At the GGA-PBEsol level, MnFeIr₂ (I-4m2, tetragonal) (remark: doubtful) shows a volume of 12 Å³/atom.
At the DFT-LDA level, BaPtZn₃ (I4mm, tetragonal) shows a density of states within about 0.2 eV of the Fermi level of 0.457 states/eV per atom.
According to HSEsol, full-Heusler FeCo₂Ge has a volume of 11 Å³/atom.
At the GGA-PBEsol level, arsenopyrite-type RuSbS (remark: without LO-TO splitting) shows a highest zone-center phonon frequency of 425 cm-1.
At the HSE06 hybrid DFT level, alarsite (aluminium arsenate) (under biaxial strain of +1.5% in the (0001) plane, other dimensions fixed) shows a lowest optical phonon at the zone centre (negative if imaginary) of 43.83 cm⁻¹.
According to r²SCAN+SOC, InPd₂Ga (Cmcm, orthorhombic) has a volume of 16 Å³/atom.
According to HSE06 hybrid DFT, CdEr3N (Pm-3m) has a theoretical band gap of 0.0 eV.
At the r²SCAN-L level, NbPt3 (Pm-3m) (on the lattice of NbIr3) shows a density of states within about 0.2 eV of the Fermi level of 1.292 states/eV per atom and a mean Fermi velocity of 2.617 10⁵ m/s.
At the r2SCAN meta-GGA level, AgInGe₂O₆ (R3, rhombohedral) shows a density of 7.350 g/cm³, a mean distance to the nearest neighbour of 1.945 Å, a lattice constant a of 5.244 Å, a lattice constant c of 13.20 Å and a mean distance from the Ag site to its 3 nearest neighbours of 2.264 Å.
At the PBEsol+SOC level, CsCl-type LaZn shows a volume of 25 Å³/atom. In experiments on it, the volume is 26.37 Å³/atom (diffraction).
At the r2SCAN meta-GGA level, PdAu₂Zn₂ (R-3m, rhombohedral) (biaxially strained by -0.5% in the (0001) plane) shows a volume of 15 Å³/atom.
According to r2SCAN meta-GGA, Mg₂Cd₃S₅ (R3m, rhombohedral) (pressure: 1 GPa) has a lowest optical phonon at the zone centre (negative if imaginary) of 30.64 cm⁻¹, a mean electronic relative permittivity of 4.707, a long-wavelength refractive index (mean over directions) of 2.170 and a birefringence (extraordinary less ordinary index) of -0.012.